ScInS3 [P63/mmc, hexagonal] by PBE => formation energy -1.12 eV/atom
ordered CdSe0.5Te0.5 [P-4m2, tetragonal] by rSCAN (remark: doubtful: it includes the strain energy of another functional's geometry) => total-energy difference E − E_P3m1 -6.12 meV per atom
silver cobalt oxide [R-3m, rhombohedral], +1.5% shear deformation between [0001] and [11-20] by PET-OMat-S+D3(BJ) (machine-learned potential) (remark: without LO-TO splitting) => highest phonon wavenumber at q = 0 (without LO–TO splitting) 674 1/cm
ordered SnSe1.25S0.75 [Cm, monoclinic], +0.5% uniaxial deformation along [100] by r2SCAN+D3(BJ) => average electron effective mass 0.36 m_0
Y3In2GaN6 [P4mm] by PET-OMAD-S (machine-learned potential) (remark: without LO-TO splitting) => highest phonon wavenumber at q = 0 (without LO–TO splitting) 758 1/cm
RuCo3NiSi10 [Cm], at 8 GPa by MACE-MPA-0 (machine-learned potential) => V/N 12.9 A^3/atom
AlNiF5 [C2/m, monoclinic], +1.6% equibiaxial strain in (001), other strain components zero by PBEsol (remark: doubtful) => total energy per atom referenced to zero strain 4.006 meV per atom
TiZrBa2O6 [P4/mmm, tetragonal], -1.5% biaxial strain parallel to (110) by rigid-ion Morse (force field) => total energy per atom referenced to zero strain 6.097 meV per atom, avg. in-plane stress (+ = tension) -4.888 GPa
hcp cadmium, -1.5% biaxial strain parallel to (0001) by PBEsol (remark: doubtful: the k-mesh, or the interpolation on it, may be too coarse; without LO-TO splitting) => highest phonon wavenumber at q = 0 (without LO–TO splitting) 98 1/cm
AuLiO [I4/mmm, tetragonal] by PBE => formation energy -0.99 eV/atom
MgZnO2 [P3m1] by vdW-DF2 (remark: doubtful: it includes the strain energy of another functional's geometry) => formation energy -2.38 eV/atom
PtTaSe4 [P2/m, monoclinic] by PBE+D3(BJ) => electronic DOS in a window of about ±0.2 eV centered on the Fermi energy 0.553 states/eV per atom
ScAlO3 [R3c], -2.4% uniaxial strain along [0001] by PBEsol => wavenumber of the lowest-lying optical phonon at the Brillouin zone centre (negative if imaginary) 236.6 1/cm, mean clamped-ion dielectric constant 4.289, isotropically averaged refractive index n(λ → ∞) 2.071, birefringence Δn (n_e − n_o) -0.079
Ru2Ir5Co5 [P3m1], +3% biaxial strain in the (10-10) plane by PBEsol => c lattice constant 25.46 Å, ρ 15.39 g/cm3, average nearest-neighbor distance ⟨d_NN⟩ 2.568 Å, distance from cobalt to the closest atom in its first coordination shell 2.487 Å, largest Co–ligand distance in the first coordination shell 2.737 Å, lattice strain perpendicular to the (10-10) planes -1.853 %
rock-salt gallium nitride, -3% biaxial strain parallel to (001) by LDA => total energy per atom referenced to zero strain 23.61 meV per atom, avg. in-plane stress (+ = tension) -14.60 GPa
Cd2AsI [P-6m2, hexagonal], at p = 2 GPa by LAK => theoretical bandgap 0.00 eV
Ti2ZrHfO8 [Pm, monoclinic], -1.5% uniaxial deformation along [010] by PBEsol => average electron effective mass 1.83 m_0
Fe2CoPtNi4 [Pmmm], +0.75% shear strain between [100] and [010] by LAK => magnetic moment 1.42 Bohr magnetons per atom
rock-salt indium nitride [Fm-3m, cubic] by GFN1-xTB (tight binding) => G_VRH 73.04 GPa, VRH-averaged elastic modulus E 183.7 GPa, energy relative to wurtzite 125.4 meV per atom, ν (Hill average) 0.257, polycrystalline longitudinal sound velocity 5.473 km/s, transverse wave speed c_T in a polycrystalline solid 3.129 km/s
NiSi2 [Fm-3m] by rSCAN => V/N 13.1 A^3/atom [measured: volume = 13.17 Å³/atom (diffraction)]
ZrGeSi [C2/c, monoclinic] by PBEsol => theoretical bandgap 0.00 eV
SnTiBiNaO6 [R3, rhombohedral], -3% uniaxial deformation along [11-20] by rVV10 => theoretical minimum direct energy gap 2.581 eV
Ti3NbSi4 [Pmmm, orthorhombic], +1.2% biaxial strain parallel to (001) by PET-OMat-S (machine-learned potential) => total energy per atom referenced to zero strain 2.423 meV per atom, avg. in-plane stress (+ = tension) 2.097 GPa
titanium disulfide [Pca21, orthorhombic], constrained to the HfS2 lattice by PBE => reciprocal of the direction-averaged inverse hole effective mass 0.484 m_0
CoAu2Cu3 [P2/m], -0.5% biaxial strain in the (001) plane by PBE => V/N 13.8 A^3/atom
Ni2Pd3VSiGe2 [Pm, monoclinic], +1.2% biaxial strain parallel to (001) by PBEsol => V/N 13.6 A^3/atom
Ti [P6/mmm] by PET-MAD-S 1.6 (machine-learned potential) => single-crystal elastic constant C44 50.24 GPa, ν (Hill average) 0.271, polycrystalline longitudinal sound velocity 6.193 km/s, transverse wave speed c_T in a polycrystalline solid 3.472 km/s, elastic-constant Debye temperature T_D 446.3 K [measured: C44 = 70.5 GPa (300 K, measured polycrystal stiffness); Ti (P63/mmc): Poisson's ratio = 0.34 (>99% purity), transverse speed of sound = 3.12 km/s (at room temperature), Debye temperature = 425 K (calorimetric, from low-temperature specific heat, critically selected value); Ti (phase not stated): longitudinal speed of sound = 6070 m/s (polycrystal, 293 K, isotropic, unbounded solid)]
In2V3O8 [P4bm, tetragonal] by PBE+U => magnetic moment 0.08 Bohr magnetons per atom
WSSe [P-6m2, hexagonal] by HSE06@PBE => theoretical bandgap 1.30 eV [measured: WSSe (P3m1): optical gap = 1.9 eV (film, 1 layer, 0 K, photoluminescence)]
Na5AgMn3O6 [C2/c] by r2SCAN => magnetic moment 0.00 Bohr magnetons per atom
ordered Hf0.5Ti0.5N [C2/m, monoclinic], R-3m-type ordering by TPSS => theoretical bandgap 0.00 eV
NbVTiN3 [P3m1, trigonal] by PBE => formation energy -1.23 eV/atom